MACE-MPA-0 (machine-learned potential) run on CuPt-ordered InP0.5As0.5 [R3m], (0001) biaxial strain, ε = +1% finished: V/N = 28.5 Å³ per atom
DFT (PBE) run on Al1 Cu1 O8 W2 [P2] finished: V/N = 10.7 Å³ per atom
GFN1-xTB (tight binding) run on ordered Hf0.25Ti0.75N [C2/m], (100) biaxial strain, ε = -2.4% finished: V/N = 9.2 Å³ per atom
PET-MAD-S 1.6 (machine-learned potential) run on ordered Hf0.75Zr0.25O2 [P-42m], +1% strain applied along the [001] axis finished: V/N = 11.2 Å³ per atom
DFT (LDA) run on NiAuSn6Bi2 [P2] finished: V/N = 24.2 Å³ per atom
PET-MAD-S 1.6 (machine-learned potential) run on Ni5Ge3 [C2/c], -1% biaxial strain in the (100) plane finished: V/N = 12.0 Å³ per atom
DFT (PBEsol) run on Mg5 O6 Zn1 [Cmmm] finished: V/N = 9.4 Å³ per atom
DFT (r2SCAN) run on Mn1 Zn3 [Pm-3m] (remark: not the ground state; doubtful) finished: V/N = 13.9 Å³ per atom; vs measured: volume = 14.38 Å³/atom (diffraction)
DFT (PBE) run on hexagonal CrSi2 finished: V/N = 11.9 Å³ per atom; vs measured: volume = 12.02 Å³/atom (diffraction)
SevenNet-l3i5 (machine-learned potential) run on cubic perovskite SrZrO3 finished: V/N = 14.8 Å³ per atom; vs measured: SrZrO3 (Pnma): volume = 13.79 Å³/atom (diffraction)
r2SCAN+rVV10 run on rutile-type ZrO2 finished: V/N = 12.8 Å³ per atom; vs measured: ZrO2 (P21/c): volume = 11.88 Å³/atom (diffraction)
DFT (LDA) run on Ga2AlInAsP3 [Cm] finished: V/N = 21.5 Å³ per atom